{"formula": "CsK2Sb", "sg": "Fm-3m", "xc": "HSE06", "computed smallest valence-to-conduction band gap at the same k-point [eV]": 1.596, "observed": "band gap 1.0 eV (cubic, p-type photocathode)"}
{"formula": "Cs3AuBr2", "sg": "Immm", "xc": "MN15", "computed energy gap [eV]": 4.57}
{"formula": "Sc2CSb", "sg": "P63/mmc", "xc": "PBEsol", "lowest optical phonon frequency at Γ (imaginary shown as negative) [cm⁻¹]": 60.42}
{"formula": "Ag2PbSnCl6", "sg": "R3", "xc": "HSE06", "conduction-band effective mass [m_0]": 0.88}
{"formula": "aluminum nitride", "sg": "P42/mnm", "xc": "PET-OMat-S+D3(BJ) (machine-learned potential)", "mean atomic volume [Å³/atom]": 10.8, "observed": "AlN (P63mc): volume 10.43 Å³/atom (diffraction)"}
{"formula": "YCu3Ge", "sg": "P4mm", "case": "on the lattice of YPt3Ge", "xc": "PBEsol", "density of states within about 0.2 eV of the Fermi energy [states/eV per atom]": 0.624, "direction-averaged Drude plasma frequency [eV]": 4.754, "in-plane Drude plasma frequency [eV]": 4.732, "bare c-axis plasma frequency ωp,c [eV]": 4.798, "direction-averaged ρλ [10⁻¹⁶ Ω m²]": 10.92, "ρλ figure of merit for basal-plane transport [10⁻¹⁶ Ω m²]": 10.58}
{"formula": "In2AlGaTe4", "sg": "C2", "xc": "HSE06", "computed energy gap [eV]": 0.00}
{"formula": "SnSiGe2", "sg": "Pmm2", "case": "-1.6% uniaxial strain along [100]", "xc": "r²SCAN", "elastic strain energy [meV/atom]": 2.529, "axial stress under uniaxial loading (tensile positive) [GPa]": -1.875}
{"formula": "BaCo2F6", "sg": "P-31m", "case": "+0.8% uniaxial strain along [11-20]", "xc": "HSE06", "net magnetic moment μ [μB per atom]": 0.67}
{"formula": "1T-titanium ditelluride", "sg": "P-3m1", "case": "+3% shear strain between [1-100] and [11-20]", "xc": "HSE06+D3(BJ)", "lowest optical phonon frequency at Γ (imaginary shown as negative) [cm⁻¹]": 112.3}
{"formula": "Cd4SO3", "sg": "P-43m", "xc": "r2SCAN+rVV10", "remark": "doubtful: it includes the strain energy of another functional's geometry", "E_f [eV per atom]": -1.05}
{"formula": "NaBaP", "sg": "P4/nmm", "xc": "B3PW91", "computed smallest valence-to-conduction band gap at the same k-point [eV]": 1.682}